{"formula": "Ca1 Ni4 Sb2", "sg": "R-3m, #166", "xc": "MACE-MPA-0 (machine-learned potential)", "energy of formation [eV/atom]": -0.34}
{"formula": "ordered InP0.6As0.4", "sg": "C2, #5", "xc": "HSE06", "energy of formation [eV/atom]": -0.34}
{"formula": "Mg2Pt5P2", "sg": "P4/mmm", "xc": "vdW-DF3-opt2", "remark": "doubtful: it includes the strain energy of another functional's geometry", "energy of formation [eV/atom]": -0.66}
{"formula": "NaSrSbCl6", "sg": "P312", "xc": "HSE06", "energy of formation [eV/atom]": -1.67}
{"formula": "Mn1 O8 Rh2 Te1", "sg": "P2/m, #10", "xc": "PBEsol", "remark": "doubtful", "energy of formation [eV/atom]": -1.15}
{"formula": "Al6 Cu2 Ir1 Pt1", "sg": "P3m1, #156", "xc": "PBEsol", "energy of formation [eV/atom]": -0.59}
{"formula": "Se7 Ta1 Te1 W3", "sg": "P3m1, #156", "xc": "rVV10", "energy of formation [eV/atom]": -0.43}
{"formula": "lanthanum antimonide", "sg": "P63/mmc, #194", "xc": "PBEsol", "energy of formation [eV/atom]": -1.09, "experiment": "LaSb (Fm-3m): formation enthalpy = -261.1 kJ/mol (300 K, direct-reaction isoperibol calorimetry)"}
{"formula": "Ag2 Ba3 P4", "sg": "C2/m, #12", "xc": "optPBE-vdW", "energy of formation [eV/atom]": -0.77}
{"formula": "Ge1 O6 Pb1 Te1", "sg": "P-6c2, #188", "xc": "mBEEF", "energy of formation [eV/atom]": -1.53}
{"formula": "Pb6 Pt1 Sr1", "sg": "P4/mmm, #123", "xc": "MACE-MPA-0 (machine-learned potential)", "energy of formation [eV/atom]": -0.18}
{"formula": "In1 Sc2 Se1", "sg": "R3m, #160", "xc": "optB88-vdW", "energy of formation [eV/atom]": -1.01}
{"formula": "Co3 Fe1 Si2", "sg": "Cm, #8", "case": "Cm order with 38% unlike pairs", "xc": "r²SCAN", "remark": "doubtful: the cell isn't fully relaxed", "energy of formation [eV/atom]": -0.34}
{"formula": "Cu1 Fe3 Ni7 Pt1", "sg": "Pmmm, #47", "xc": "BEEF-vdW", "energy of formation [eV/atom]": -0.08}
{"formula": "O6 Sb2 Te1", "sg": "Aea2, #41", "xc": "LDA", "remark": "doubtful: it includes the strain energy of another functional's geometry", "energy of formation [eV/atom]": -1.47}
{"formula": "Cs2NaAlI6", "sg": "P-3m1", "xc": "LAK", "remark": "doubtful: it includes the strain energy of another functional's geometry", "energy of formation [eV/atom]": -1.43}
{"formula": "BaSrCa2Zn4Sn4", "sg": "C2/m", "xc": "LDA", "remark": "doubtful: it relaxed to a cell whose proportions differ from the given one's by over 8%", "energy of formation [eV/atom]": -0.55}
{"formula": "Cu2 S2 Se2 Ti1 Zn1", "sg": "Ama2, #40", "xc": "PET-OMat-S (machine-learned potential)", "energy of formation [eV/atom]": -0.61}
{"formula": "SrMnWO6", "sg": "P312", "xc": "r²SCAN", "energy of formation [eV/atom]": -2.55}
{"formula": "ordered MnSe0.5Te0.5", "sg": "Pmmn, #59", "xc": "r²SCAN", "remark": "not the ground state", "energy of formation [eV/atom]": -0.66}
{"formula": "Co1 Mo4 Ni3 Si4", "sg": "Pm, #6", "xc": "r²SCAN", "energy of formation [eV/atom]": -0.46}
{"formula": "Cd2 Pb1 S3", "sg": "C2/c, #15", "xc": "HSE06", "remark": "doubtful: it includes the strain energy of another functional's geometry", "energy of formation [eV/atom]": -0.57}
{"formula": "PtZn2Si", "sg": "P63/mmc", "xc": "PET-OMat-S (machine-learned potential)", "energy of formation [eV/atom]": -0.33}
{"formula": "C8H6CrSe4", "sg": "P-1", "xc": "r²SCAN", "remark": "doubtful: it includes the strain energy of another functional's geometry", "energy of formation [eV/atom]": 0.39}
{"formula": "monoclinic LaTaO4", "sg": "P21/c", "xc": "PBEsol", "energy of formation [eV/atom]": -3.34}
{"formula": "Ga5 In1 P2 Sb4", "sg": "P3m1, #156", "xc": "r²SCAN", "energy of formation [eV/atom]": -0.21}
{"formula": "C8H5ClAs4", "sg": "P-1", "xc": "PET-OMat-S+D3(BJ) (machine-learned potential)", "remark": "doubtful: it relaxed to a cell whose proportions differ from the given one's by over 8%", "energy of formation [eV/atom]": 0.35}
{"formula": "Hg1 Nb3 Ta2", "sg": "Cmmm, #65", "xc": "vdW-DF-C09", "energy of formation [eV/atom]": -0.02}
{"formula": "C3H5AuIN", "sg": "P21/m", "xc": "r2SCAN+D3(BJ)", "energy of formation [eV/atom]": -0.08}
{"formula": "ordered Hf0.8Zr0.2Ag", "sg": "P4/mmm, #123", "xc": "HSE06", "energy of formation [eV/atom]": 0.14}
{"formula": "BrI", "sg": "Cmcm", "case": "started as Cmcm", "xc": "RPA@r2SCAN", "remark": "doubtful: it includes the strain energy of another functional's geometry", "energy of formation [eV/atom]": -0.18, "experiment": "BrI (Cmc21): formation enthalpy = -2.5 kcal/mol (298 K)"}
{"formula": "TiV3Pb2Ge2", "sg": "P3m1", "xc": "BEEF-vdW", "remark": "doubtful", "energy of formation [eV/atom]": 0.19}